Within r2SCAN+rVV10, CsAgCd2I6 in P21, monoclinic is found to have a shear modulus G of 4 GPa and a Young's modulus E of 11 GPa.

ScIr2C2 in P-3m1, trigonal was studied in r2SCAN meta-GGA, where its shear modulus G equals 86 GPa and its Young's modulus E equals 231 GPa.

spinel MgTi2S4 was studied in DFT (PBE), where its shear modulus G equals 24 GPa and its Young's modulus E equals 66 GPa.

Within r2SCAN meta-GGA, LaEuCo2O6 in Pmn21 is found to have a shear modulus G of 93 GPa and a Young's modulus E of 239 GPa.

Y2Ni2Sn in P4/mbm, tetragonal (no spin) was studied in r2SCAN meta-GGA, where its shear modulus G equals 39 GPa and its Young's modulus E equals 102 GPa.

Hg3ReO6 in P-1, triclinic was studied in r2SCAN+rVV10, where its shear modulus G equals 8.6 GPa and its Young's modulus E equals 23.7 GPa.

CrWSi4N8 in P-6m2, hexagonal was studied in r2SCAN+rVV10, where its shear modulus G equals 96 GPa and its Young's modulus E equals 232 GPa.

1T-LiTiSe2 in P-3m1, trigonal was studied in r2SCAN meta-GGA, where its shear modulus G equals 39 GPa and its Young's modulus E equals 95 GPa.

AlB2-type ScB2 was studied in DFT (PBE), where its shear modulus G equals 195 GPa and its Young's modulus E equals 437 GPa. When it is measured, the Young's modulus is 480 GPa (experiment quoted from Levchenko et al.).

Within DFT (PBE), Tb2Mg3Ni2 in Cmmm, orthorhombic is found to have a shear modulus G of 21 GPa and a Young's modulus E of 55 GPa.

TlSe-type InGaTe2 in I4/mcm, tetragonal was studied in r2SCAN+rVV10, where its shear modulus G equals 17 GPa and its Young's modulus E equals 41 GPa.

Within r2SCAN meta-GGA, EuRe2B6 in Immm, orthorhombic is found to have a shear modulus G of 157 GPa and a Young's modulus E of 392 GPa.